First-principles data

r²SCAN+D3(BJ) gives Cd$_5$HgS$_3$Se$_2$Te (No. 8) a theoretical smallest direct gap of 0.629 eV. r²SCAN predicts that In2AlP3 (C2/m) has a density of states within about 0.2 eV of the Fermi level of 0.299 states/eV per atom. PET-OMat-S+D3(BJ) (machine-learned potential) gives Ag$_2$Ba$_2$S$_5$U (No. 12) a volume of 24.8 Å³ per atom. HSE06 predicts that ordered Hg$_{0.25}$Zn$_{0.75}$S (No. 156) (biaxially strained by +1% in the (0001) plane) has a theoretical band gap of 1.90 eV. PBEsol+SOC predicts that Gd$_2$LaOSn (No. 123) (remark: not the ground state) has a density of states within about 0.2 eV of the Fermi level of 1.331 states/eV per atom, a largest spin moment on one atom of 6.742 μB and a largest orbital moment on one atom, in size of 0.117 μB. rev-vdW-DF2 predicts that B$_3$N$_2$P (No. 42) (external pressure of 1 GPa) has a volume of 11.1 Å³ per atom. HSE12 gives Ti2ZrRuN4 (P-6m2) a density of states within about 0.2 eV of the Fermi level of 0.457 states/eV per atom. HSE06 predicts that Ruddlesden-Popper barium orthostannate (No. 139) has a lattice constant a of 4.155 Å, a lattice constant c of 13.26 Å, a density of 6.635 g/cm³ and a mean distance to the nearest neighbour of 2.229 Å. When Ba2SnO4 (I4/mmm) is measured, a = 4.13, c = 13.27 Å (diffraction). When Ba2SnO4 (I4/mmm) is measured, the density is 6.4 g/cm³ (nanostructure, experimental, nanocrystalline powder, hydrostatic in toluene). r²SCAN predicts that CdGe$_2$ (No. 166) (keeping the MgGe$_2$ lattice) has an elastic constant C13 of 65.74 GPa, an elastic constant C33 of 122.5 GPa, an elastic constant C44 of 17.47 GPa, a Poisson's ratio (Hill average) of 0.361, a longitudinal speed of sound in a polycrystal of 4.051 km/s and a transverse speed of sound in a polycrystal of 1.890 km/s. PBEsol predicts that ordered Cd$_{0.75}$Hg$_{0.25}$S (No. 38) (biaxially strained by -0.75% in the (010) plane) has a theoretical band gap of 0.69 eV. PBE0 gives AsBi$_2$K$_8$Rb$_4$Sb (No. 44) (external pressure of 1 GPa) a theoretical smallest direct gap of 1.136 eV. HSE06 predicts that Li2RaGeSe4 (I-42m) (-0.8% uniaxial strain along [100]) has a theoretical smallest direct gap of 2.455 eV, a hole mass (harmonic mean over directions) of 0.808 m_e, an energy relative to the unstrained cell of 0.219 meV/atom and a uniaxial stress, positive in tension of -0.314 GPa. MACE-MPA-0 (machine-learned potential) gives BaCoCuLuO$_5$ (No. 99) a volume of 13.1 Å³ per atom. revTPSS predicts that BaBi$_2$Zn$_2$ (No. 139) (+1.5% uniaxial deformation along [110]) has a density of states within about 0.2 eV of the Fermi level of 0.256 states/eV per atom. PBEsol gives F$_6$FeNi (No. 148) a density of states within about 0.2 eV of the Fermi level of 0.229 states/eV per atom, a spin polarisation near the Fermi level of 66.41 % and a largest spin moment on one atom of 3.491 μB. r²SCAN+D3(BJ)-ATM gives BaSr2Bi2O6 (I4/mmm) (remark: without LO-TO splitting) a highest zone-center phonon of 640 cm⁻¹. HSE06+D3(BJ) gives PtNO2F6 (Cmmm) (+1.6% uniaxial strain along [010]) a magnetic moment of 0.10 μB per atom. AM05 predicts that C3H9Br2ITe (C2/c) (remark: doubtful) has a hole mass (harmonic mean over directions) of 5.715 m_e. MEAM (force field) gives Co$_{15}$FeNi$_4$ (No. 123) (external pressure of 2.5 GPa) a volume of 10.9 Å³ per atom. WC gives GaO$_3$Y (No. 221) a theoretical smallest direct gap of 3.429 eV. OFR2 predicts that RuTi$_3$Zn$_2$ (No. 123) (+1% uniaxial deformation along [001]) has a theoretical band gap of 0.00 eV. r²SCAN+D3(BJ) gives NdHI2 (R3m) (on the lattice of LaHI2) a magnetic moment of 0.75 μB per atom. r²SCAN predicts that ordered Cd$_{0.2}$Zn$_{0.8}$O (No. 71) (+3% uniaxial deformation along [010]) has an energy relative to the unstrained cell of 3.649 meV/atom and a uniaxial stress, positive in tension of 3.560 GPa. r²SCAN+D3(BJ) predicts that strontium indate (No. 139) has a volume of 13.7 Å³ per atom. Measurements on SrIn2O4 (Pnma) find a volume of 13.10 Å³/atom (diffraction). SevenNet-l3i5 (machine-learned potential) gives Eu2Ni3 (P-3m1) (remark: doubtful: it relaxed to a cell whose proportions differ from the given one's by over 8%) a volume of 25.3 Å³ per atom. HSE06 predicts that CLaNb$_2$Si$_2$ (No. 123) has a density of states within about 0.2 eV of the Fermi level of 0.389 states/eV per atom. r²SCAN gives AgCeCu$_2$ (No. 194) a largest spin moment on one atom of 0.688 μB. rVV10 predicts that C32H22CuN8O4S4 (P1) (at 2 GPa) has a lattice constant a of 6.423 Å, a lattice constant b of 10.15 Å, a lattice constant c of 11.58 Å, a density of 1.802 g/cm³, a mean distance to the nearest neighbour of 1.206 Å and a shortest distance from S to its first shell of neighbours of 1.732 Å. As measured, C32H22CuN8O4S4 (P1) has a = 6.966, b = 10.574, c = 12.026 Å (single crystal, 293 K, single-crystal X-ray diffraction, on the paper's own axes). PBEsol predicts that Cu2AuInTiSe4 (P-42m) has a volume of 24.1 Å³ per atom. MACE-MPA-0 (machine-learned potential) predicts that Ti3Co2NiSi3 (Amm2) has a bulk modulus of 184 GPa. LDA predicts that CuO (P63mc) (remark: doubtful: it includes the strain energy of another functional's geometry) has a formation energy of -0.63 eV per atom. Experiment gives CuO (monoclinic, C2/c) a formation enthalpy of -155.2 kJ/mol, or -0.8043 eV/atom (298 K). PET-MAD-S 1.6 (machine-learned potential) gives PbCdSTe (R3m) a formation energy of -0.51 eV per atom.